Simulation summary

compound  symmetry  system  theory  remark  result  measured
Na₆Ga₂As₃P  Cm  with the lattice vectors of Na₆Al₂As₃P  GGA-PBEsol  doubtful  mean electronic relative permittivity 9.016; long-wavelength refractive index (mean over directions) 3.003  -
Ti₂PtCuIn₂  P6̄m2  -  GGA-PBEsol  -  bulk modulus 140 GPa  -
Y₃Ni₂CuAl₃  P6̄2m  -  GGA-PBEsol  without LO-TO splitting  highest zone-center phonon 295 cm⁻¹  -
Rh₄SiP  R3̄m  -  r2SCAN meta-GGA  -  volume 14.2 Å³ per atom  -
InBPAs  Pmm2  -  PET-OMat-S (machine-learned potential)  -  lowest optical phonon at the zone centre (negative if imaginary) 85.50 cm⁻¹  -
PbSi₂Ge₃  Imm2  -  PET-OMAD-S (machine-learned potential)  without LO-TO splitting  highest zone-center phonon 379 cm⁻¹  -
cadmium diphosphide (CdP₂)  Pna2₁  -  DFT-LDA  -  volume 22.2 Å³ per atom  volume = 23.07 Å³/atom (diffraction)
Ta₃Nb₄  I4/mmm  (001) plane strained biaxially by -1.6%  r2SCAN meta-GGA  -  density of states within about 0.2 eV of the Fermi level 1.396 states/eV per atom; energy relative to the unstrained cell 6.415 meV/atom; mean in-plane stress, positive in tension -3.705 GPa  -